{"compound": "cubic rubidium trifluorozincate", "system": "+1% biaxial strain in the (111) plane", "method": "HSE06@PBE", "theoretical smallest direct gap [eV]": 6.923}
{"compound": "orthorhombic AlB3N4", "space_group": "Pmm2, orthorhombic", "system": "at 2 GPa", "method": "GLLB-SC", "theoretical smallest direct gap [eV]": 5.033}
{"compound": "trigonal Ga5AlN6", "space_group": "P3m1, trigonal", "system": "on the lattice of In5AlN6", "method": "HSE06@PBE", "theoretical smallest direct gap [eV]": 1.338}
{"compound": "GeSiC2", "space_group": "P-6m2", "system": "+1.5% biaxial strain in the (0001) plane", "method": "PBE+D3(BJ)", "theoretical smallest direct gap [eV]": 1.425}
{"compound": "monoclinic Ge4Si", "space_group": "C2/m, monoclinic", "system": "+1.6% biaxial strain in the (100) plane", "method": "SCAN", "remark": "doubtful: the gap is so narrow that the bands may be crossed or inverted", "theoretical smallest direct gap [eV]": 0.107, "experimental value": "Si0.2Ge0.8 (hexagonal (lonsdaleite, 2H) random alloy, P63/mmc): band gap 0.57 eV (nanostructure, 4 K, photoluminescence)"}
{"compound": "tetragonal YSc4N5", "space_group": "I4/m, tetragonal", "method": "HSE06", "theoretical smallest direct gap [eV]": 1.693}
{"compound": "rhombohedral LiICl2", "space_group": "R-3m, rhombohedral", "system": "at 3 GPa", "method": "LDA", "theoretical smallest direct gap [eV]": 1.627}
{"compound": "monoclinic ZrPtS4", "space_group": "P2/m, monoclinic", "system": "+2.4% uniaxial strain along [010], other dimensions held", "method": "HSE06@PBE", "remark": "doubtful: the step to a band edge, which was taken from another method's bands, may not hold here", "theoretical smallest direct gap [eV]": 1.738}
{"compound": "tetragonal NaMgAs", "space_group": "P4/nmm, tetragonal", "method": "GW (G₀W₀@LDA)", "theoretical smallest direct gap [eV]": 1.622}
{"compound": "wurtzite GaAs", "space_group": "P63mc", "method": "GW (G₀W₀@PBE)", "theoretical smallest direct gap [eV]": 0.972, "experimental value": "GaAs (F-43m): band gap 1.42 eV (300 K, bulk)"}
{"compound": "Ruddlesden–Popper Ba3Zr2O7", "method": "LAK", "theoretical smallest direct gap [eV]": 3.997}
{"compound": "Mo3S5Te", "system": "2D form", "method": "HSE06@PBE", "theoretical smallest direct gap [eV]": 1.234}
{"compound": "trigonal In2AlAs3", "space_group": "P3m1, trigonal", "system": "on the lattice of In2GaAs3", "method": "PBEsol", "theoretical smallest direct gap [eV]": 0.156}
{"compound": "monoclinic Mg2CdHgTe4", "space_group": "Cm, monoclinic", "system": "+2% biaxial strain in the (010) plane, other dimensions held", "method": "HSE06@PBE", "theoretical smallest direct gap [eV]": 1.425}
{"compound": "LaYLu2O6", "space_group": "Pm", "system": "+2% uniaxial strain along [100]", "method": "revTPSS", "theoretical smallest direct gap [eV]": 3.561}
{"compound": "trigonal carborundum", "space_group": "P3m1, trigonal", "system": "+3% uniaxial strain along [0001]", "method": "GW (G₀W₀@PBE)", "theoretical smallest direct gap [eV]": 3.767, "experimental value": "unstrained SiC (cubic, F-43m): smallest direct gap 6.0 eV (300 K)"}
{"compound": "orthorhombic K2AgTaS4", "space_group": "Fddd, orthorhombic", "method": "r2SCAN", "theoretical smallest direct gap [eV]": 2.775}
{"compound": "2H-zinc monoselenide", "method": "rSCAN", "theoretical smallest direct gap [eV]": 1.893, "experimental value": "band gap 2.8 eV (wurtzite, 0 K, direct)"}
{"compound": "rhombohedral Ge7Si3", "space_group": "R3m, rhombohedral", "system": "+0.8% biaxial strain in the (10-10) plane", "method": "PBE", "theoretical smallest direct gap [eV]": 0.311}
{"compound": "thenardite (Na2SO4)", "space_group": "Fddd", "system": "+1.5% biaxial strain in the (001) plane", "method": "RPBE", "theoretical smallest direct gap [eV]": 5.323}
{"compound": "monoclinic CdHg2Te3", "space_group": "C2, monoclinic", "method": "HSE06@PBE", "theoretical smallest direct gap [eV]": 1.399}
{"compound": "MgCdSSe", "space_group": "Pmm2", "system": "-1% uniaxial strain along [010]", "method": "LAK", "theoretical smallest direct gap [eV]": 2.587}
{"compound": "monoclinic Sb8Te3Se9", "space_group": "Pm, monoclinic", "system": "+0.5% uniaxial strain along [010]", "method": "PBE+D3(BJ)", "theoretical smallest direct gap [eV]": 0.555}
{"compound": "cubic cadmium(II) selenide", "space_group": "F-43m, cubic", "system": "on the lattice of CdS", "method": "LDA", "theoretical smallest direct gap [eV]": 0.649, "experimental value": "unstrained CdSe (sphalerite, F-43m): band gap 1.7 eV (300 K, direct)"}